In2NP in P3m1 by DFT-PBEsol -> formation enthalpy 0.06 eV atom⁻¹
Sn4GeSe5 in R-3m by GAM -> formation enthalpy -0.26 eV atom⁻¹
K2Li2SeTe in P4mm by DFT-HSE06 (remark: doubtful: it includes the strain energy of another functional's geometry) -> formation enthalpy -1.26 eV atom⁻¹
Zn3MgTe4 in P-43m by PET-MAD-S 1.6 (machine-learned potential) -> formation enthalpy -0.70 eV atom⁻¹
AlZn2Y in R-3m by SCAN -> formation enthalpy -0.42 eV atom⁻¹
Ba2SrPbTe4 in P2/m by MS2 -> formation enthalpy -1.47 eV atom⁻¹
HgLi2SiSe4 in I-42m by DFT-HSE06 -> formation enthalpy -0.84 eV atom⁻¹
InZnBa in C2/m by OFR2 (remark: doubtful: it includes the strain energy of another functional's geometry) -> formation enthalpy -0.39 eV atom⁻¹
Ga2Sr3O6 in I4/mmm by DFT-PBEsol -> formation enthalpy -2.51 eV atom⁻¹
half-Heusler TiCoAs in F-43m by RPA@r²SCAN -> formation enthalpy -0.83 eV atom⁻¹
AgMgSr2 in P4mm by PET-OMAD-S (machine-learned potential) -> formation enthalpy -0.09 eV atom⁻¹
Al4In3SbAs6 in Cm by DFT-r2SCAN -> formation enthalpy -0.47 eV atom⁻¹
Nb3CoAl3Ga2 in P-62m by MACE-MPA-0 (machine-learned potential) -> formation enthalpy -0.39 eV atom⁻¹
Ta3HfCN3 in Pm-3m by r²SCAN+rVV10 (remark: doubtful: it includes the strain energy of another functional's geometry) -> formation enthalpy -1.25 eV atom⁻¹
Al3In5 in Amm2 by rev-vdW-DF2 (remark: doubtful: it includes the strain energy of another functional's geometry) -> formation enthalpy 0.16 eV atom⁻¹
cuprous phosphate in P-3m1 by rVV10 -> formation enthalpy -1.20 eV atom⁻¹
Nb2TiB6 in R-3m by DFT-PBEsol -> formation enthalpy -0.92 eV atom⁻¹
In2Ga2BN5 in Imm2 by DFT-PBEsol -> formation enthalpy -0.18 eV atom⁻¹
Sn2ZrSe6 in R-3 by r²SCAN+D3(BJ) -> formation enthalpy -0.75 eV atom⁻¹
Ru2AuGa4 in I4/mmm by AM05 -> formation enthalpy -0.18 eV atom⁻¹
AlSc6YN8 in Cmmm by DFT-PBEsol -> formation enthalpy -1.88 eV atom⁻¹
Rb2CdO2 in Ibam by DFT-PBEsol -> formation enthalpy -1.11 eV atom⁻¹
AuAgCu10 in C2/m by DFT-HSE06 -> formation enthalpy 0.00 eV atom⁻¹
Ga2Ag2MgSr in P-3m1 by DFT-PBEsol -> formation enthalpy -0.33 eV atom⁻¹
Ga4V2Ca in I4/mmm by DFT (LDA) -> formation enthalpy -0.36 eV atom⁻¹
AlPt2CaSr in Imm2 by DFT-PBEsol -> formation enthalpy -0.89 eV atom⁻¹
VW2Si2Ge in Cmmm by DFT-PBEsol -> formation enthalpy 0.06 eV atom⁻¹
V5Si in R-3m by RPA@PBEsol (remark: doubtful: it includes the strain energy of another functional's geometry) -> formation enthalpy -0.11 eV atom⁻¹
ZrBaN2 in P4/nmm by DFT (LDA) -> formation enthalpy -1.61 eV atom⁻¹
AlInPt2Zn4 in P-6m2 by SG4 -> formation enthalpy -0.35 eV atom⁻¹
CdAgKS2 in P2/c by SevenNet-l3i5 (machine-learned potential) -> formation enthalpy -0.68 eV atom⁻¹
B20 GaPd by DFT-PBEsol -> formation enthalpy -0.70 eV atom⁻¹; vs observed: formation enthalpy = -143.2 kJ/mol, or -0.7421 eV/atom (powder, direct synthesis calorimetry)